AgNpO2(SeO3) (P21/c): calculated and measured properties

Volume: calculated: r2SCAN meta-GGA 14.88 Å³/atom; r2SCAN+U 14.92 Å³/atom | experiment: 14.72 Å³/atom (193 K, diffraction)